## NbTe$_2$ (niobium ditelluride) in Fmm2
HSE06+D3(BJ) results
volume: 24.4 Å³ per atom
expt.: NbTe2 (C2/m): volume = 26.20 Å³/atom (diffraction)

## InSbS$_2$ in C2/m
r²SCAN results
volume: 26.8 Å³ per atom